We ran PBEsol on the Hf_Ti defect (next to 2 C and 4 N) in Ti5C2N3 (I4/mmm) (20% Hf-doped) and found that its unit cell dimension a is 3.046 Å, its unit cell dimension c is 21.63 Å, its avg. dopant–NN distance (6 neighbors) is 2.188 Å and its atomic volume change ΔΩ/Ω0 is 5.324 %.

We ran HSE06 on the P_i^× defect in GaAl5P3As3 (P3m1) (48-atom host supercell) and found that its calculated highest occupied to lowest unoccupied eigenvalue gap is 0.000 eV.

We ran LDA (VWN) on the P_S defect (site 3 of 4) in niobium molybdenum sulfide (NbMo3S8) (Pmm2) (12.5% P-doped) (remark: doubtful) and found that its electronic DOS in a window of about ±0.4 eV centered on the Fermi energy is 0.396 states/eV per atom.

When a sheet of Mg2ZnCl6 is calculated with HSE06, the calculated band-gap energy is 6.46 eV.

When the (010) surface of yttrium vanadium silicide (YVSi2) (Pmc21) (film thickness 16.1 Å) is calculated with LDA, the E_vac − EF is 3.01 eV.

We ran PBE on a neutral Mo vacancy (site 2 of 2) in W3AlMo2N6 (Cm) (36-atom cell) and found that its electronic DOS in a window of about ±0.4 eV centered on the Fermi energy is 0.347 states/eV per atom.

We ran PBE on a neutral P vacancy in InAlPAs (P3m1) (36-atom cell) (remark: doubtful) and found that its total spin moment ms of the cell is 0.250 Bohr magnetons and its maximum spin magnetic moment on a single atom is 0.056 Bohr magnetons.

When the In_Ga^× defect in In2GaPAs2 (Imm2) (30-atom host supercell) is calculated with HSE03, the calculated largest Eg near the Fermi energy is 0.828 eV and the calculated highest occupied to lowest unoccupied eigenvalue gap is 0.828 eV.

We ran LDA on the P_Se defect (site 6 of 7) in Sn5S3Se7 (P3m1) (4.76% P-doped) and found that its calculated highest occupied to lowest unoccupied eigenvalue gap is 0.000 eV.

We ran PBEsol on In2ScSbSe3Te3 (Imm2) and found that its ρ_calc is 6.204 g/cm^3, its avg. NN distance rNN is 2.832 Å, its unit cell dimension a is 4.042 Å, its length of lattice vector b is 5.873 Å, its unit cell dimension c is 22.91 Å and its mean Sb–neighbor distance (6 nearest neighbors) is 3.013 Å.

We ran LDA on Fe2AlB2 MAB phase (remark: doubtful: the average over energy may be far from the value at the Fermi level itself, and can even change the other way) and found that its electronic DOS in a window of about ±0.4 eV centered on the Fermi energy is 0.441 states/eV per atom.

We ran PBEsol on the Ti-Zn-Sn compound Ti2ZnSn (Pmmm) and found that its average volume per atom is 16.7 Å^3/atom.

We ran LDA on δ-Pd2Al3 (P-3m1) and found that its electronic DOS in a window of about ±0.2 eV centered on the Fermi energy is 0.239 states/eV per atom.

We ran PBE on the (101) surface of Ta2Si (I4/mcm) (5.9 Å film) and found that its E_vac − EF is 3.91 eV.

We ran optB86b-vdW on rhenium telluride (ReTe2) (Pa-3) (remark: doubtful: it includes the strain energy of another functional's geometry) and found that its E_form is 0.25 eV atom⁻¹.

When the (101) surface of collapsed tetragonal CaFe2As2 (I4/mmm) (7.3 Å film) is calculated with PBEsol (remark: doubtful), the surface energy σ is 1.65 J m⁻².

We ran PBE+D4 on the (001) surface of B1 LaSe (film thickness 18.3 Å) and found that its E_vac − EF is 2.47 eV.

We ran r2SCAN on the Va_Zr^× defect in cobalt zirconium silicide (Co2ZrSi2) (Fmmm) (biaxial ε∥ = -1%, (110) plane in the ordered lattice's basis, cell size 25 atoms, μi at pure-element values) (remark: doubtful: it includes the strain energy of another functional's geometry) and found that its E_f is 4.46 eV.

In experiments on CaSe (Fm-3m), the band gap is 3.85 eV. When rock-salt CaSe (Fm-3m) is calculated with PBE, the calculated band-gap energy is 2.07 eV.

When the (11-20) surface of Al2CO (P-6m2) (6.9 Å film) is calculated with r2SCAN, the surface energy σ is 1.36 J m⁻².

When the Bi_W defect in niobium tungsten oxide (NbWO4) (P-6m2) (+1.5% (0001) epitaxial strain, dopant fraction 1/4) is calculated with PBEsol (remark: doubtful), the electronic DOS in a window of about ±0.4 eV centered on the Fermi energy is 0.453 states/eV per atom.

We ran WC on the (111) surface of fluorite-type Al2Cu (film thickness 9.9 Å) (remark: doubtful: it includes the strain energy of another functional's geometry) and found that its surface energy σ is 1.41 J m⁻².

We ran PBE on the Va_Ga^× defect in CuPt-ordered GaAlAs2 (28-atom cell, chemical potentials of the pure elements) (remark: doubtful: it includes the strain energy of another functional's geometry) and found that its E_f is 3.32 eV.

When a 2D sheet of Mg4H2O5 (P-3m1) (1L) is calculated with revPBE+D3(BJ), the hole effective mass (harmonic mean over directions) is 0.782 mₑ.

When the Va_S^× defect (next to 3 Sc) in ScVS2Se2 (P3m1) (24-atom cell, chemical potentials of the pure elements) is calculated with LDA (remark: doubtful: it includes the strain energy of another functional's geometry), the E_f is 1.48 eV.

In the lab, Sb2Te3 (rhombohedral, R-3m) shows a formation enthalpy of -56.5 kJ/mol (298 K). When Sb2Te3 (Pnma) is calculated with MACE-MPA-0+D3(BJ) (machine-learned potential), the E_form is -0.08 eV atom⁻¹.

We ran r2SCAN+D4 on the (10-11) surface of Al (R-3m) (film thickness 17.5 Å) and found that its electronic DOS in a window of about ±0.2 eV centered on the Fermi energy is 0.245 states/eV per atom.

When the (100) surface of titanium vanadium silicide (TiVSi2) (Immm) (film thickness 5.1 Å) is calculated with PBEsol, the surface energy σ is 2.05 J m⁻².

When Sb substituting for Ge in GeSi2N4 (Cc) (1 in 4) is calculated with PBEsol0 (remark: doubtful: the moment doesn't fit the electron count, so bands are partly filled on this k-mesh), the calculated largest Eg near the Fermi energy is 1.921 eV, the calculated highest occupied to lowest unoccupied eigenvalue gap is 0.000 eV, the total spin moment ms of the cell is 0.750 Bohr magnetons and the maximum spin magnetic moment on a single atom is 0.144 Bohr magnetons.

When the (11-20) surface of iron cobalt silicide (FeCoSi4) (R-3m) (film thickness 7.6 Å) is calculated with PBEsol (remark: doubtful), the surface energy σ is 1.87 J m⁻².

In the lab, bulk AlAs (zincblende, F-43m) shows a band gap of 2.15 eV (298 K). We ran HSE06@PBE on the (110) surface of zinc-blende AlAs (F-43m) (film thickness 14.2 Å) and found that its calculated band-gap energy is 1.52 eV.

We ran SevenNet-0 (machine-learned potential) on the P_Te defect (site 2 of 4) in SnGeBi4Te8 (P-1) (substituted fraction x = 1/16) (remark: doubtful: it includes the strain energy of another functional's geometry) and found that its energy of substitution is 1.19 eV.